{"compound": "β-elemental tin", "space_group": "I41/amd, no. 141", "experiment": "band gap = 0 eV (a metal, no gap)", "method": "LDA (VWN)", "calculated band gap [eV]": 0.0}
{"compound": "ZnMoN2", "space_group": "P63/mmc", "method": "PBEsol+DMFT", "highest long-lived on-site d-electron moment in the paramagnetic (PM) phase [μB]": 0.063, "largest equal-time local magnetic moment of any d shell [μB]": 1.655}
{"compound": "Be2 Cd2 Se1 Te3", "space_group": "Fmm2, no. 42", "method": "r²SCAN", "polycrystalline transverse sound velocity [km/s]": 2.091, "θD from the mean sound velocity [K]": 232.1}
{"compound": "CsPbBiF6", "space_group": "P312", "method": "PET-MAD-S 1.6 (machine-learned potential)", "remark": "without LO-TO splitting", "highest optical phonon frequency at Γ [cm⁻¹]": 417}
{"compound": "Al3 As2 Bi1", "space_group": "Imm2, no. 44", "system": "lattice parameters set to Al3As2Sb values", "method": "HSE", "calculated band gap [eV]": 1.2}
{"compound": "Ba1 In1 Pt2", "space_group": "R-3m, no. 166", "method": "MS1", "E_form [eV per atom]": -0.7}
{"compound": "InGa4As5", "space_group": "R3m", "method": "PET-OMat-S (machine-learned potential)", "remark": "without LO-TO splitting", "highest optical phonon frequency at Γ [cm⁻¹]": 255}
{"compound": "copper(I) dicyanamide", "space_group": "Cmcm, no. 63", "method": "DFT-LDA", "remark": "doubtful: it relaxed to a cell whose proportions differ from the given one's by over 8%", "mean atomic volume [A^3/atom]": 12}